First-principles data

Formula & Space group & Case & Functional & Remark & Volume [Å³ per atom] & expt. \\
\hline
Li$_{2}$CdTe$_{2}$ & No. 11 & at 1.5 GPa & r2SCAN meta-GGA & - & 25.5 & - \\
Hf$_{4}$N & No. 64 & at 2.5 GPa & r2SCAN meta-GGA & - & 18.1 & - \\
Sn$_{3}$Si$_{5}$ & No. 25 & - & GFN1-xTB (tight binding) & - & 25.5 & - \\
Zr$_{4}$VN$_{5}$ & No. 166 & - & r2SCAN meta-GGA & - & 11.4 & - \\
PdCo$_{2}$Sn$_{4}$ & No. 12 & +1.6% biaxial strain in the (100) plane & MACE-MPA-0 (machine-learned potential) & - & 19.2 & - \\
WFeRu6 & P4/mmm & - & r2SCAN meta-GGA & not the ground state & 13.7 & - \\
Ti$_{4}$Pt$_{5}$Pd & No. 123 & - & r2SCAN+SOC & - & 15.2 & - \\
MgHg$_{4}$STe$_{4}$ & No. 119 & - & SevenNet-l3i5 (machine-learned potential) & - & 34.4 & - \\
ilmenite lithium niobate & - & +0.75% uniaxial strain along [1-100] & PET-OMat-S (machine-learned potential) & - & 11.7 & unstrained LiNbO3 (R-3): volume 11.26 Å³/atom (diffraction) \\
Hf$_{2}$Sn$_{2}$S$_{5}$Se$_{3}$ & No. 6 & - & rev-vdW-DF2 & - & 24.0 & - \\
LiTiSe2 & P-3m1 & at 4 GPa & DFT (PBEsol) & - & 16.7 & - \\
Zr2S2TeSe & Pmc21 & - & r2SCAN+D3(BJ) & - & 26.2 & - \\
Pt$_{3}$CuNiAl$_{3}$ & No. 107 & +2% biaxial strain in the (100) plane & EAM (force field) & - & 14.6 & - \\
Pt$_{2}$Pd$_{8}$MgInGe$_{2}$ & No. 139 & +3.6% biaxial strain in the (001) plane & r2SCAN meta-GGA & - & 16.4 & - \\
Mo7Co6 & R-3m & - & EAM (force field) & - & 14.1 & - \\
Zn$_{4}$O$_{3}$S & No. 121 & - & CAM-B3LYP & - & 13.6 & - \\
Pd$_{3}$Te$_{8}$ & No. 148 & - & PET-OMAD-S (machine-learned potential) & - & 24.7 & - \\
CsGdSeS & No. 10 & - & r2SCAN meta-GGA & - & 31.6 & - \\
Mg2Ge2P3As & Pm & P1 order with 58% unlike pairs & r2SCAN meta-GGA & - & 22.9 & - \\
MgHg$_{3}$Se$_{3}$Te & No. 156 & - & PET-OMAD-S+D3(BJ) (machine-learned potential) & - & 28.5 & - \\
YNb$_{2}$Al$_{4}$ & No. 139 & - & HSEsol & - & 18.1 & - \\
BeMn3Te4 & P-4m2 & +1.5% uniaxial strain along [110] & DFT (PBEsol) & - & 27.5 & - \\
In$_{3}$Al$_{2}$As$_{2}$Sb$_{3}$ & No. 8 & +1% biaxial strain in the (001) plane & HSE06 hybrid DFT & - & 30.2 & - \\
Nb$_{3}$VSe$_{10}$ & No. 6 & +1% biaxial strain in the (001) plane & rev-vdW-DF2 & - & 25.9 & - \\